Simulation summary

crystal & space group & case & measured & functional & remark & result \\
\hline
diamond cubic Si(001) & Fd-3m & 5.5 Å film, hydrogen-capped & bulk Si (cubic, Fd-3m): band gap 1.12 eV (298 K) & HSEsol & - & theoretical band gap 2.71 eV \\
tetragonal BaCdFSb(100) & P4/nmm & 6.8 Å film & - & DFT-r2SCAN & - & surface energy 0.59 J/m2 \\
trigonal NaS & P31m & neutral native Na interstitial (Na_i), 36-atom cell & - & DFT-PBE & doubtful & theoretical max. energy gap near EF 0.539 eV \\
trigonal CoFe5 & P-3m1 & under -0.8% of biaxial strain in the (0001) plane ({111} on the underlying cubic axes) & - & AM05 & doubtful & DOS near EF (about ±0.4 eV) 1.498 states/eV per atom; degree of spin polarisation around EF -8.76 %; largest atomic spin magnetic moment 2.181 μ_B \\
cubic FeO6PbSnTa & F-43m & - & - & DFT-PBEsol & not the ground state & formation energy -1.76 eV per atom \\
monoclinic S4SnV & C2/m & two-dimensional (2D) nanosheet, 2 layers & - & r2SCAN+rVV10 & - & E_vac − E_VBM 6.40 eV \\
KO3Cl phase II & R3m & - & KO3Cl (P21/m): band gap 8.0 eV (reflection and photoemission yield spectra) & HSE06@PBE & - & theoretical max. energy gap near EF 6.666 eV; theoretical energy separation between the highest filled and lowest empty states 6.666 eV \\
trigonal C3Ge2Pb & P3m1 & - & - & vdW-DF-cx & - & DOS near EF (about ±0.4 eV) 0.153 states/eV per atom \\
NbSeTe & P63mc & - & - & rev-vdW-DF2 & - & DOS near EF (about ±0.2 eV) 1.018 states/eV per atom \\
alpha-Ga2O3 & R-3c & (0001) surface, 9.1 Å film & - & MACE-MPA-0 (machine-learned potential) & - & surface energy 0.98 J/m2 \\
Ti & P6/mmm & (0001) surface, 10.4 Å film & bulk Ti (P63/mmc): band gap 0 eV (a metal, no gap) & DFT-PBEsol & - & theoretical band gap 0.00 eV \\
rhombohedral BiSbSe2Te & R3m & two-dimensional (2D) nanosheet, 2 layers & - & r2SCAN+D3(BJ) & - & electron affinity χ 4.67 eV \\